DFT results

TlYTe₂ (space group R3̄m, No. 166) | DFT (PBEsol) (remark: without LO-TO splitting) | highest zone-center phonon frequency 177 cm-1
Li2ZrN2 (space group P-3m1), +2% uniaxial strain along [11-20] | DFT (PBEsol) (remark: without LO-TO splitting) | highest zone-center phonon frequency 620 cm-1
half-Heusler LiCdP (space group F-43m) | optB88-vdW (remark: without LO-TO splitting) | highest zone-center phonon frequency 271 cm-1
Ga₂AlP₂As (space group I4̄m2, No. 119) | PET-OMat-S (machine-learned potential) (remark: without LO-TO splitting) | highest zone-center phonon frequency 422 cm-1
LaIrSi₃ (space group I4mm, No. 107) | PET-OMAD-S (machine-learned potential) (remark: without LO-TO splitting) | highest zone-center phonon frequency 383 cm-1
delta-AuSn | SevenNet-l3i5 (machine-learned potential) (remark: without LO-TO splitting) | highest zone-center phonon frequency 109 cm-1
fluorite-type PtGa₂ (space group Fm3̄m, No. 225), under +3.38% shear between [110] and [001] | DFT (PBE) (remark: without LO-TO splitting) | highest zone-center phonon frequency 166 cm-1
TaLuS₂ (space group P6̄m2, No. 187) | DFT (PBEsol) (remark: without LO-TO splitting) | highest zone-center phonon frequency 408 cm-1
rock-salt SrSe (space group Fm-3m), -1.5% biaxial strain in the (001) plane | DFT (PBEsol) (remark: without LO-TO splitting) | highest zone-center phonon frequency 152 cm-1; vs lab value: unstrained SrSe (Fm-3m): zone-centre TO phonon 141 cm⁻¹
CaPd₂Ge₂ (space group I4/mmm, No. 139) | PET-OMAD-S (machine-learned potential) (remark: without LO-TO splitting) | highest zone-center phonon frequency 241 cm-1
AgCuAl2 (space group Fm-3m) | DFT (PBE) (remark: without LO-TO splitting) | highest zone-center phonon frequency 213 cm-1
zinc-blende BP (space group F-43m) | DFT (PBEsol) (remark: without LO-TO splitting) | highest zone-center phonon frequency 810 cm-1; vs lab value: highest zone-centre phonon 794 cm⁻¹ (zinc blende, 300 K, Raman scattering)
clausthalite (PbSe) | DFT (PBEsol) (remark: without LO-TO splitting) | highest zone-center phonon frequency 51 cm-1; vs lab value: zone-centre TO phonon 44 cm⁻¹ (300 K)
TiWMoAl (space group F4̄3m, No. 216) | r2SCAN meta-GGA (remark: without LO-TO splitting) | highest zone-center phonon frequency 341 cm-1
WGe₂Ru (space group Fm3̄m, No. 225) | DFT (PBEsol) (remark: without LO-TO splitting) | highest zone-center phonon frequency 211 cm-1
CuWAl₆ (space group P4/mmm, No. 123) | DFT (PBEsol) (remark: without LO-TO splitting) | highest zone-center phonon frequency 360 cm-1